Formula	Space group	Theory	Mean atomic volume [Å³/atom]	measured
matlockite (PbFCl)	P4/nmm	PBE	21.1	volume = 20.31 Å³/atom (diffraction)